CdScGaSe$_{2}$Te$_{2}$ [C2, monoclinic] was studied in r2SCAN50+SOC, where its theoretical band gap equals 4.50 eV.

L10 IrMn [P4/mmm, tetragonal] was studied in HSE06, where its total magnetic moment per atom equals 0.00 μB/atom.

SrMg2PtIn [I4mm] was studied in HSE06, where its electronic density of states near the Fermi level (within about 0.2 eV) equals 0.469 states/eV per atom.

In the lab, SnSe (Fm-3m) shows a volume of 27.27 Å³/atom (diffraction). rock-salt SnSe [Fm-3m] was studied in LDA (remark: doubtful: the cell's symmetry or starting geometry may have kept it from a lower structure), where its volume per atom equals 25.6 Å³ per atom.